First-principles data

Task: estimate the PBEsol result for NaBa2O6At (Fm-3m) (-2.4% uniaxial strain along [001]).
Answer: atomic volume 14.9 Å3/atom

Task: estimate the vdW-DF-cx result for BiIrTi$_{6}$ (Pm$\bar{3}$, No. 200) (at 1.5 GPa).
Answer: atomic volume 16.4 Å3/atom

Task: estimate the PBEsol result for Ag$_{7}$Cu$_{2}$ (P$\bar{3}$1m, No. 162) (at 6 GPa).
Answer: atomic volume 14.9 Å3/atom

Task: estimate the r2SCAN result for Cr$_{2}$Cu$_{2}$Ca$_{2}$TeS$_{5}$ (Pm, No. 6).
Answer: atomic volume 19.4 Å3/atom

Q: What does PET-MAD-S 1.6 (machine-learned potential) give for D0a Pt$_{3}$Nb (+0.5% biaxial strain in the (100) plane)?
A: The atomic volume is 15.8 Å3/atom.
When unstrained Pt3Nb (P21/m) is measured, the volume is 15.35 Å³/atom (diffraction).

Task: estimate the EAM (force field) result for δ-Pd2Al3 (P-3m1).
Answer: atomic volume 17.7 Å3/atom

Q: What does PET-OMat-S (machine-learned potential) give for V6CrGe (Pm-3) (at 3 GPa)?
A: The atomic volume is 13.0 Å3/atom.

Q: What does r2SCAN give for Pd$_{8}$NbTi (P4/m, No. 83) (at 6 GPa)?
A: The atomic volume is 14.7 Å3/atom.

Q: What does PBEsol give for GeSn5C2 (Pm)?
A: The atomic volume is 21.3 Å3/atom.

Q: What does LAK give for AlFe$_{4}$Si$_{3}$ (P4/mmm, No. 123) (-2.4% biaxial strain in the (100) plane)?
A: The atomic volume is 10.3 Å3/atom.

Q: What does vdW-DF2 give for Al$_{2}$PtNi (P4/mmm, No. 123)?
A: The atomic volume is 14.4 Å3/atom.

Task: estimate the HSE06 result for YLaO$_{3}$ (P$\bar{6}$m2, No. 187) (+1.6% biaxial strain in the (0001) plane).
Answer: atomic volume 21.0 Å3/atom

Q: What does rSCAN give for antiperovskite SnY$_{3}$C?
A: The atomic volume is 23.2 Å3/atom.

Q: What does HSE06 give for CoN (F$\bar{4}$3m, No. 216)?
A: The atomic volume is 9.2 Å3/atom.

Task: estimate the rVV10 result for MoSeTe (C2/m, No. 12).
Answer: atomic volume 24.2 Å3/atom

Q: What does r2SCAN give for 87R-SiC (R3m, No. 160) (+0.75% uniaxial strain along [1-100])?
A: The atomic volume is 10.4 Å3/atom.
Experiment gives unstrained SiC (R3m) a volume of 10.34 Å³/atom (diffraction).